First-principles data

With HSEsol, we obtain for aktashite (Hg3Cu6As4S12) (uniaxial strain ε = -1% along [0001]) a computed band gap of 1.30 eV.
With HSE06@PBE, we obtain for orthorhombic hafnium orthosilicate (HfSiO4) in Ima2 (uniaxial strain ε = -0.5% along [100]) a computed band gap of 6.09 eV. When unstrained HfSiO4 (amorphous) is measured, the band gap is 6.0 eV.
Calculations on orthorhombic ordered Ge0.375Si0.625 in Cmm2 (under 2 GPa) with HSE06 yield a computed band gap of 0.94 eV.
Calculations on orthorhombic HfSc2SrO6 in Imm2 (under 16 GPa) with B3LYP yield a computed band gap of 5.98 eV.
Calculations on cubic ordered Cd0.5Zn0.5In2O4 in F-43m with PBE0@PBE yield a computed band gap of 3.32 eV.
Calculations on dwornikite (H2NiSO5) (+2% [001] uniaxial strain, lateral dimensions fixed) with PBE yield a computed band gap of 1.30 eV.
With HSEsol, we obtain for tetragonal ordered Mg0.8Zn0.2O in I4/m a computed band gap of 4.84 eV.
With r2SCAN+D3(BJ), we obtain for trigonal ordered W0.5Mo0.5SSe in P3m1 (under biaxial strain of -1.5% in the (0001) plane) a computed band gap of 1.01 eV. Measurements on W0.5Mo0.5SSe (alloy, P63/mmc) find an optical gap of 1.74 eV (nanostructure, UV-Vis absorbance).
With r²SCAN, we obtain for trigonal GaYN2 in P3m1 (same cell size and shape as InGaN2) a computed band gap of 1.58 eV.
With r²SCAN, we obtain for hexagonal Co6Ge2Si in P-6 a computed band gap of 0.00 eV.
With r²SCAN, we obtain for monoclinic Pb2Se2VO8Cl in P2_1 ([010]–[100] shear strain: +1.5%) a computed band gap of 1.56 eV. Experimentally, unstrained Pb2Se2VO8Cl (monoclinic) has a band gap of 2.41 eV.
With r2SCAN+D3(BJ), we obtain for RbAgCuBr4 in I-4m2 a computed band gap of 0.00 eV.